Calculated properties

| Compound | Space group | System | experiment | Functional | Remark | Result |
|---|---|---|---|---|---|---|
| Ag$_2$CdTl | Pmm2, No. 25 | [100] axis strained uniaxially by -2% | - | DFT-PBE | - | computed band gap 0.0 eV |
| SiO2 | P6222 | -1% biaxial strain in the (11-20) plane | unstrained SiO2 (P42/mnm): optical gap 8.75 eV (single crystal, 290 K, optical absorption threshold) | HSE06@PBE | - | computed smallest direct gap 7.780 eV |
| Nb$_2$CSi | R$\bar{3}$m, No. 166 | - | - | DFT-PBEsol | - | volume 14 Å³ per atom |
| Ga$_2$PN | P$\bar{4}$m2, No. 115 | 4 GPa | - | DFT-PBEsol | without LO-TO splitting | highest zone-center phonon 511 cm⁻¹ |
| ZrMoO$_4$ | P2$_1$, No. 4 | [001] axis strained uniaxially by +4.5% | - | PET-OMAD-S (machine-learned potential) | - | energy relative to the unstrained cell 11.45 meV/atom; uniaxial stress, positive in tension 7.619 GPa |
| Mo$_7$RuN$_8$ | P$\bar{3}$m1, No. 164 | -1.5% biaxial strain parallel to (0001) | - | DFT-PBEsol | - | lattice constant a 2.788 Å; lattice constant c 22.72 Å; density 9.604 g/cm³; mean distance to the nearest neighbour 2.125 Å; shortest distance from Ru to its first shell of neighbours 2.195 Å; longest distance from Ru to its first shell of neighbours 2.195 Å |
| KScTi2O6 | P4/mmm | - | - | MACE-MPA-0+D3(BJ) (machine-learned potential) | - | formation energy -3.0 eV per atom |
| InGaZnO$_4$ | R3m, No. 160 | +0.75% biaxial strain parallel to (0001) | - | DFT-PBE | doubtful | hole mass (harmonic mean over directions) 0.998 m_e |
| AlGa$_2$N$_3$ | Imm2, No. 44 | - | - | MACE-MPA-0+D3(BJ) (machine-learned potential) | without LO-TO splitting | highest zone-center phonon 703 cm⁻¹ |
| cubic perovskite RbZnF3 | Pm-3m | +1.5% biaxial strain in the (111) plane, other dimensions held | - | GW (G0W0@PBE) | - | computed smallest direct gap 7.639 eV |
| Au1 Li2 Nb1 O4 | P-6m2 | - | - | DFT-PBEsol | - | density of states within about 0.2 eV of the Fermi level 0.238 states/eV per atom |
| B$_3$AlP$_4$ | P$\bar{4}$m2, No. 115 | - | - | HSE06@PBE | - | computed band gap 1.2 eV |
| ordered SnS$_{0.125}$Se$_{0.625}$Te$_{0.25}$ | Pm, No. 6 | - | - | rev-vdW-DF2 | - | density 5.951 g/cm³; mean distance to the nearest neighbour 2.790 Å; lattice constant a 4.575 Å; lattice constant b 4.235 Å; lattice constant c 23.50 Å; β of the conventional cell 90.25 ° |
| In$_3$PAs$_2$ | I$\bar{4}$m2, No. 119 | - | - | optB88-vdW | - | lowest optical phonon at the zone centre (negative if imaginary) 41.67 cm⁻¹ |
| SrLi$_9$Co$_2$ | P6/mmm, No. 191 | - | - | LAK | doubtful: it includes the strain energy of another functional's geometry | formation energy 0.3 eV per atom |
| Zr$_2$TiSiO$_8$ | I$\bar{4}$m2, No. 119 | - | - | DFT-r2SCAN | doubtful: it includes the strain energy of another functional's geometry | formation energy -3.5 eV per atom |
| ZnSiN$_2$ | P2$_1$/c, No. 14 | -0.5% biaxial strain parallel to (001) | - | DFT-PBE | - | energy relative to the unstrained cell 0.729 meV/atom; mean in-plane stress, positive in tension -1.607 GPa |
| MoGa$_2$B$_2$ | Imm2, No. 44 | - | - | PET-OMat-S (machine-learned potential) | - | lowest optical phonon at the zone centre (negative if imaginary) 116.5 cm⁻¹ |
| RuRh4Al5 | P4/m | - | - | DFT-r2SCAN | - | density of states within about 0.2 eV of the Fermi level 0.145 states/eV per atom |
| ScGa2AlO6 | R3 | -1.5% biaxial strain in the (0001) plane | - | DFT-PBEsol | - | static dielectric constant 15 |
| BiSb$_5$Te$_9$ | Cm, No. 8 | +2.4% biaxial strain parallel to (001) | - | SevenNet-l3i5+D3(BJ) (machine-learned potential) | - | energy relative to the unstrained cell 5.230 meV/atom; mean in-plane stress, positive in tension 1.070 GPa |
| SrPbTi2O6 | Cmcm | - | - | MACE-MPA-0 (machine-learned potential) | - | shear modulus (Hill average) 86.27 GPa; Young's modulus (Hill average) 222.2 GPa; highest zone-centre vibration of the computed cell 768.1 cm⁻¹; Poisson's ratio (Hill average) 0.288; longitudinal speed of sound in a polycrystal 6.675 km/s; transverse speed of sound in a polycrystal 3.642 km/s |
| GeSn$_2$N$_4$ | P2$_1$/m, No. 11 | - | - | DFT-PBEsol | - | volume 15 Å³ per atom |
| Ti$_3$Mo$_3$C$_2$O$_4$ | P$\bar{3}$m1, No. 164 | keeping the Ti$_3$Mo$_3$C$_2$N$_4$ lattice | - | DFT-r2SCAN | doubtful: the average over energy may be far from the value at the Fermi level itself, and can even change the other way | density of states within about 0.4 eV of the Fermi level 0.427 states/eV per atom |
| ordered Sb$_{1.5}$P$_2$As$_{1.5}$Al$_2$ | R3m, No. 160 | - | - | MACE-MPA-0 (machine-learned potential) | - | lowest optical phonon at the zone centre (negative if imaginary) 14.53 cm⁻¹ |
| MnCu2Al Heusler alloy | Fm-3m | - | - | PET-OMat-S (machine-learned potential) | - | lowest optical phonon at the zone centre (negative if imaginary) 148.2 cm⁻¹ |
| Mg3Hf2O7 | Cmc21 | - | - | DFT-r2SCAN | - | volume 11 Å³ per atom |
| GeSc$_2$Te$_4$ | R$\bar{3}$m, No. 166 | - | - | rev-vdW-DF2 | - | volume 30 Å³ per atom |
| ordered CdS$_{0.5}$Se$_{0.5}$ | P3m1, No. 156 | +2.4% biaxial strain parallel to (10$\bar{1}$0), zero out-of-plane strain | - | Stillinger-Weber (force field) | - | energy relative to the unstrained cell 12.68 meV/atom; mean in-plane stress, positive in tension 3.096 GPa |
| YBiMn$_2$O$_6$ | R3, No. 146 | - | - | DFT-r2SCAN | - | magnetic moment 0.8 μB per atom |
| HfTiV2Si4 | Pmmm | - | - | DFT-r2SCAN | doubtful: it includes the strain energy of another functional's geometry | formation energy -0.3 eV per atom |
| rutile HfO$_2$ | P4$_2$/mnm, No. 136 | - | HfO2 (monoclinic, P21/c): smallest direct gap 5.61 eV (powder, 300 K, diffuse reflectance) | DFT-r2SCAN | - | computed smallest direct gap 4.414 eV |